Computed values

We ran r2SCAN meta-GGA on CrHf₄N₅ in R-3m and found that its volume is 11 Å³/atom. We ran r2SCAN meta-GGA on Hf2SiN in P63/mmc and found that its volume is 15 Å³/atom. We ran r2SCAN meta-GGA on PbTe₂ in I4/mcm and found that its volume is 34 Å³/atom. We ran HSE06 hybrid DFT on Ge₄O₉Ra in P321 and found that its formation energy is -2.0 eV/atom. When N₅Zr₄ in I4/m is calculated with phonons alone in PBEsol, at 300 K, the mean free path of electrons at 300 K is 4.7 nm. We ran r2SCAN+U on spinel manganous ferrite (gap: HSE06, wavelength: 589, thickness: 30) and found that its calculated Kane energy of the transition across the least direct gap is 0.03 eV. When Mg8Ag in I4/mmm is calculated with HSE06, intrinsic part, bands filled at 300 K, the spin Hall conductivity in HSE06 is 127 ħ/e S/cm. We ran r2SCAN+U on the (100) face of CdCeO₈V₂ in I-4m2 and found that its ionization energy is 7.7 eV. When the (153) face of Ag₂Ba₆Zn in Fmmm is calculated with r2SCAN meta-GGA, the work function is 2.4 eV. When AlZr₃ in Pm-3m is calculated with r2SCAN meta-GGA, the resistivity at 300 K of a square wire 8 nm wide in r2SCAN, with any correction for spin-orbit coupling is 54.6 μΩ cm, the Drude lifetime of the electrons at 300 K is 9.5 fs, the phonon-limited resistivity at 77 K by Ziman's formula in r2SCAN, with any correction for spin-orbit coupling is 5.72 μΩ cm, the plasma energy in r2SCAN is 3.75 eV, the rise of the phonon-limited resistivity with temperature at 300 K in r2SCAN, with any correction for spin-orbit coupling is 0.360 % per K and the ratio of the highest to the lowest resistivity by direction in r2SCAN, with any correction for spin-orbit coupling is 1.00. We ran r2SCAN meta-GGA on the (310) face of magnesium chromite (MgCr₂O₄) in Fd-3m (remark: may be polar) and found that its surface energy is 2.0 J/m2. When the (111) face of Ge₂Ru in C2/m is calculated with r2SCAN meta-GGA, the work function is 4.7 eV. We ran r2SCAN+rVV10 on the (100) face of Co₃Ni₁₃ in Im-3m and found that its surface energy is 2.8 J/m2. We ran r2SCAN+rVV10 on orthorhombic dicalcium silicide in Pnma and found that its bulk modulus is 40 GPa. When CsCuZrSe3 in Cmcm is calculated with HSE06 hybrid DFT, the calculated least direct gap is 1.03 eV. When Ba₂CdGa₇ in P-4m2 is calculated with isotropic Eliashberg theory in r2SCAN, the superconducting temperature by isotropic Eliashberg theory in r2SCAN, with any correction for spin-orbit coupling is 0.1 K. When cubic strontium titanium trioxide in Pm-3m is calculated with r2SCAN with spin-orbit coupling, the spin splitting at the conduction edge in r2SCAN is 0.000 meV, the linear coefficient of the conduction edge's spin splitting in r2SCAN is 0.00 eV Å, the share of Rashba's pattern in the conduction edge's spins in r2SCAN is 0.00 % and the valley splitting of the valence edge in r2SCAN is 0.000 meV. We ran r2SCAN meta-GGA on HfO₁₂Si₄Sn in C2/c and found that its volume is 13 Å³/atom. We ran r2SCAN meta-GGA on MnPtZn2 in Pmmn and found that its largest atomic moment is 3.92 μB, its magnetisation is 0.00 T, its size of the spin polarisation at Fermi level is 0.00 % and its lead of parallel spins over the best other order is -27 meV per magnetic atom. When TaMoSe4 in P-6m2 is calculated with rev-vdW-DF2, the density is 7.76 g/cm³, the energy above competing phases is 19 meV/atom and the states at Fermi level is 0.47 per eV per atom. When CaHfPt₂ in P4/mmm is calculated with r2SCAN meta-GGA, the density is 12.63 g/cm³, the energy above competing phases is 11 meV/atom, the cohesive energy is 6.04 eV/atom and the states at Fermi level is 0.52 per eV per atom. We ran r2SCAN meta-GGA on Al₈Fe₂La in Pbam and found that its largest atomic moment is 1.73 μB, its magnetisation is 0.00 T, its size of the spin polarisation at Fermi level is 0.00 % and its lead of parallel spins over the best other order is -27 meV per magnetic atom. Experimentally, Ge2Li4N6Sr3 (C2/m) has a volume of 12.94 Å³/atom (diffraction). When Ge₂Li₄N₆Sr₃ in C2/m is calculated with r2SCANh, the volume is 13 Å³/atom. We ran Boltzmann equation in the hybrid HSE06 on MgHg2Te3 in Imm2 (temperature: 300) and found that its mean lattice thermal conductivity at 300 K by the Boltzmann equation in HSE06 is 1.22 W/(m K), its lattice thermal conductivity in its worst direction at 300 K by the Boltzmann equation in HSE06 is 1.07 W/(m K), its ratio of the best direction's lattice thermal conductivity to the worst's at 300 K by the Boltzmann equation in HSE06 is 1.27, its mean width of the phonons, as a share of their frequency, at 300 K by the Boltzmann equation in HSE06 is 4.93 % and its share of the lattice thermal conductivity that is tunnelling between modes at 300 K by the Boltzmann equation in HSE06 is 5.60 %. As measured, InAs (wurtzite, P63mc) has a band gap of 0.44 eV (nanostructure, 300 K, polarized photocurrent spectroscopy). We ran r2SCAN+rVV10 on 2H-indium monoarsenide and found that its calculated least direct gap is 0.18 eV. We ran BSE on r2SCAN on Ba4CaCu2O6(CO3) in Amm2 and found that its linear dichroism of the O K edge is 2.68 Mb and its depth of the O K edge's first peak under the conduction band by the Bethe-Salpeter equation is -0.9 eV. When the (100) surface of Y5Hg2Te2 in Cmce is calculated with r2SCAN+rVV10, the surface energy is 0.6 J/m2. We ran r2SCANh on InGa3N4 in Cm and found that its formation energy is -0.5 eV/atom. We ran r2SCAN meta-GGA on the (101) face of Bi₂SrZn in I4/mmm and found that its surface energy is 0.4 J/m2. When Fe₃GeTa₂ in R-3m is calculated with r2SCAN meta-GGA, the shear modulus is 118 GPa and the Young's modulus is 296 GPa. In the lab, Ga0.75Al0.25As (alloy, F-43m) shows a band gap of 1.81 eV (film, 300 K, direct, reflectivity). When luzonite Ga₀.₇₅Al₀.₂₅As in P-43m is calculated with HSE06 hybrid DFT, the calculated least direct gap is 1.75 eV. When hexaindium heptasulfide (In₆S₇) in P2₁/m is calculated with r2SCAN+rVV10, the density is 5.09 g/cm³, the energy above competing phases is 13 meV/atom and the cohesive energy is 3.60 eV/atom.